{"compound": "intermetallic Rh2Cu2Zn3", "space_group": "R-3m", "method": "DFT (r2SCAN)", "volume [Å³ per atom]": 13}
{"compound": "intermetallic TiTa", "space_group": "P4/nmm", "method": "MACE-MPA-0 (machine-learned potential)", "remark": "doubtful: it relaxed to a cell whose proportions differ from the given one's by over 8%", "volume [Å³ per atom]": 18}
{"compound": "gallium telluride Ga2Te5", "space_group": "I4/m", "method": "DFT (PBEsol)", "volume [Å³ per atom]": 30}
{"compound": "Ga4InAs4Sb", "space_group": "Imm2", "method": "hybrid DFT (HSE06)", "volume [Å³ per atom]": 25}
{"compound": "intermetallic Cu2Ag4Au2Al", "space_group": "Cm", "method": "hybrid DFT (HSE06)", "volume [Å³ per atom]": 16}
{"compound": "intermetallic Sc2Cu2In", "space_group": "P4/mbm", "method": "DFT (PBEsol)", "volume [Å³ per atom]": 17}
{"compound": "gold copper silicide AuCuSi", "space_group": "F-43m", "method": "r2SCAN+rVV10+SOC", "volume [Å³ per atom]": 16}
{"compound": "vanadium tin platinum sulfide VSn2PtS8", "space_group": "Cm", "method": "r2SCAN+D3(BJ)", "volume [Å³ per atom]": 21}
{"compound": "Cu2GeSe3", "space_group": "Cmc21", "method": "SevenNet-0 (machine-learned potential)", "volume [Å³ per atom]": 22, "expt.": "Cu2GeSe3 (Cc): volume = 21.48 Å³/atom (293 K, diffraction)"}
{"compound": "gadolinium phosphide GdP5", "space_group": "P2_1/m", "method": "CHGNet 0.3.0 (machine-learned potential)", "volume [Å³ per atom]": 20, "expt.": "volume = 20.33 Å³/atom (diffraction)"}
{"compound": "Y5SiTe5", "space_group": "C2/m", "method": "MACE-MPA-0 (machine-learned potential)", "volume [Å³ per atom]": 31}
{"compound": "intermetallic Y4Au3Zn", "space_group": "P4/mmm", "method": "DFT (r2SCAN)", "volume [Å³ per atom]": 23}
{"compound": "Cd2SnSiP4", "space_group": "I-4", "method": "hybrid DFT (HSE06)", "volume [Å³ per atom]": 23}
{"compound": "magnesium zinc telluride MgZn3Te4", "space_group": "P3m1", "method": "hybrid DFT (HSE06)", "volume [Å³ per atom]": 30}
{"compound": "intermetallic Ti5NbRu6", "space_group": "Immm", "method": "PET-MAD-S 1.6 (machine-learned potential)", "volume [Å³ per atom]": 15}
{"compound": "In2ZnMgAs2Se2", "space_group": "Pm", "method": "SOGGA", "volume [Å³ per atom]": 26}